{"formula": "SnReTe4", "sg": "P-6m2", "xc": "revTPSS", "N(E) within ~0.2 eV of E_F [states/eV per atom]": 0.701}
{"formula": "Li1 S3 Ta1", "sg": "R3c, no. 161", "xc": "r²SCAN", "remark": "without LO-TO splitting", "ω_max(Γ) [cm-1]": 464}
{"formula": "Fe5Mo3", "sg": "Im-3m", "case": "+1.2% biaxial strain in the (111) plane", "xc": "SevenNet-l3i5 (machine-learned potential)", "energy difference ΔE with respect to the unstrained lattice [meV per atom]": 4.728, "mean in-plane stress (negative in compression) [GPa]": 4.934}
{"formula": "trigonal Te", "sg": "P3121, no. 152", "case": "biaxially strained by -0.5% in the (10-10) plane", "xc": "LDA", "remark": "without LO-TO splitting", "ω_max(Γ) [cm-1]": 125, "experiment": "unstrained Te (trigonal, P3121): highest zone-centre phonon = 140 cm⁻¹ (300 K, Raman scattering)"}
{"formula": "SnCdBi4Te8", "case": "sheet", "xc": "HSE06@PBE", "computed bandgap [eV]": 0.57}
{"formula": "Mo1 Nb1 O4", "sg": "C2/m, no. 12", "case": "biaxially strained by -2.4% in the (010) plane", "xc": "GGA-PBEsol", "cell volume per atom [Å³/atom]": 10.6}
{"formula": "VFe7B4", "sg": "Cmm2", "xc": "GGA-PBEsol", "ρ [g/cm3]": 7.739, "average nearest-neighbor distance ⟨d_NN⟩ [Å]": 2.116, "unit-cell edge length a [Å]": 4.155, "b [Å]": 7.161, "lattice parameter c [Å]": 6.995, "average distance from the V site to its 15 nearest neighbors [Å]": 2.465}
{"formula": "In3AlO6", "sg": "R3", "case": "-1.6% biaxial strain in the (0001) plane", "xc": "GGA-PBE", "remark": "doubtful", "hole conductivity effective mass (directional harmonic mean) [m₀]": 2.687}
{"formula": "S1 Te1 W1", "sg": "Pm, no. 6", "xc": "MACE-MPA-0+D3(BJ) (machine-learned potential)", "cell volume per atom [Å³/atom]": 20.6}
{"formula": "1T-NbTe2", "sg": "P-3m1, no. 164", "case": "biaxially strained by +3% in the (0001) plane", "xc": "optB86b-vdW", "N(E) within ~0.2 eV of E_F [states/eV per atom]": 0.723, "mean magnitude of the group velocity on the Fermi surface [10⁵ m/s]": 3.957, "energy difference ΔE with respect to the unstrained lattice [meV per atom]": 16.03, "mean in-plane stress (negative in compression) [GPa]": 3.151}
{"formula": "S2 Se2 Sn1 Zr1", "case": "freestanding sheet, uniaxial strain of +2% parallel to the shortest primitive vector, no Poisson relaxation", "xc": "PET-OMat-S (machine-learned potential)", "energy difference ΔE with respect to the unstrained lattice [meV per atom]": 3.064, "uniaxial stress as force per unit width (positive for tension) [N/m]": 1.161}
{"formula": "Ge8 Mo2 Ni1 Ti1", "sg": "Pm, no. 6", "xc": "SevenNet-l3i5 (machine-learned potential)", "lowest Γ-point phonon frequency excluding acoustic modes (imaginary reported as negative) [cm-1]": 58.95}
{"formula": "Al1 As1 P1 Sc1", "sg": "Pmm2, no. 25", "xc": "SevenNet-0 (machine-learned potential)", "ΔH_f [eV atom⁻¹]": -0.71}
{"formula": "rock-salt LaN", "sg": "Fm-3m, no. 225", "xc": "r2SCAN+rVV10", "computed minimum direct energy gap [eV]": 0.160}
{"formula": "fluorite-type SnO2", "xc": "LDA", "ρ [g/cm3]": 7.892, "average nearest-neighbor distance ⟨d_NN⟩ [Å]": 2.176, "unit-cell edge length a [Å]": 5.024, "average distance from the Sn site to its 8 nearest neighbors [Å]": 2.176, "experiment": "SnO2 (tetragonal, P42/mnm): density = 7 g/cm³"}
{"formula": "Au2Ni3Sn2", "sg": "Cm", "xc": "GGA-PBE", "unit-cell edge length a [Å]": 11.72, "b [Å]": 4.073, "lattice parameter c [Å]": 5.335, "ρ [g/cm3]": 11.28, "average nearest-neighbor distance ⟨d_NN⟩ [Å]": 2.553, "conventional-cell β [deg]": 111.1}